Calculated properties

GGA-PBEsol gives the (010) facet of Ba4TeI4 (#12) (7.3 Å film) a DOS within ~0.2 eV of EF of 0.713 states/eV per atom. GGA-PBEsol predicts that MoPt5Cu4 (#123) has an elastic tensor component C33 of 274.1 GPa, an elastic tensor component C44 of 119.8 GPa, an isotropic Poisson ratio (VRH) of 0.329, a longitudinal sound velocity vl (polycrystalline) of 4.699 km/s, a S-wave velocity of the polycrystalline material of 2.372 km/s and a Debye characteristic temperature from elastic data of 331.8 K. r²SCAN predicts that a neutral iodine vacancy (3-fold site) in RbBeI3 (#12) (30-atom cell, from the pure elements) has an energy of formation of 3.01 eV. LDA predicts that a nanosheet of Mg2Al2Se3Te2 (#164) (2 layers) has a calculated min. direct gap of 2.145 eV. rVV10+SOC predicts that the (0001) facet of Pt2Au (#164) (13.9 Å film) has a calculated band gap of 0.00 eV. HSEsol gives AuCoS2 (#194) a calculated min. direct gap of 2.225 eV. r²SCAN gives CuP2 (#14) a minimum interatomic distance of 2.191 Å. r²SCAN gives CuAuAg3 (#15) (remark: doubtful: the cell and its end members may not have kept one structure) an Au2Ag3–Cu2Ag3 mixing energy (Immm endmembers as reference) of -2.262 meV/atom. GGA-PBEsol predicts that Cs3FeBr5 (#140) has a largest on-site spin moment of 3.322 Bohr magnetons. HSE predicts that the (010) facet of Cs5H4Br (#12) (9.1 Å film) has a calculated band gap of 3.09 eV. r²SCAN+SOC gives HfPd2Au6 (#12) (remark: doubtful: it includes the strain energy of another functional's geometry) a formation energy per atom of -0.35 eV per atom. MACE-MPA-0 (machine-learned potential) predicts that a neutral gold vacancy in CsAuCdSe2 (#12) (30-atom cell, from the pure elements) has an energy of formation of 0.34 eV. HSE predicts that TiNi2Si6 (P-3m1) has a DOS within ~0.4 eV of EF of 0.283 states/eV per atom. GGA-PBEsol predicts that UCoAs2 (#129) has a volume of 16.9 Å^3/atom. When UCoAs2 (P4/nmm) is measured, the volume is 17.95 Å³/atom (diffraction). LDA predicts that the (110) surface of Ge2Si (Cmc21) (11.8 Å film, hydrogen-capped) has an electron affinity (EA) of 3.47 eV. TASK predicts that a neutral iron vacancy in V6MoFe (#200) (32-atom cell) has a DOS within ~0.4 eV of EF of 1.085 states/eV per atom. GGA-PBEsol gives Hf2Zr2CN (#65) (remark: without LO-TO splitting) a maximum zone-center phonon frequency (no LO-TO splitting) of 618 cm-1. HSE gives the (010) facet of orthorhombic BeSiN2 (5.7 Å film) an electron affinity (EA) of 2.00 eV. PBEsol+DMFT gives NbFe3 (Pm-3m) a long-time d-shell moment in the paramagnet (maximum over sites) of 0.753 Bohr magnetons, a largest unscreened (instantaneous) d-shell local moment of 1.907 Bohr magnetons and a quasiparticle mass enhancement 1/Z of 2.065. HSE gives a neutral arsenic vacancy (site 4 of 4) in ordered Ga0.4Al0.6P0.2As0.8 (#160) (70-atom cell, from the pure elements) an energy of formation of 4.33 eV. r²SCAN+D3(BJ) predicts that ordered Zr0.5Ti0.5B2 (#191) has a formation energy per atom of -1.11 eV per atom. PET-MAD-S 1.6 (machine-learned potential) predicts that SnSi3C (#44) has an incompressibility of 104 GPa. r²SCAN+rVV10 predicts that nickel replacing scandium (site 1 of 2) in Y3ScO6 (#148) (1 in 4) has a ΔE_sub of 7.93 eV. HSE predicts that gold replacing copper in Y5CuTe4 (#87) (1 in 4) has a ΔE_sub of -1.50 eV.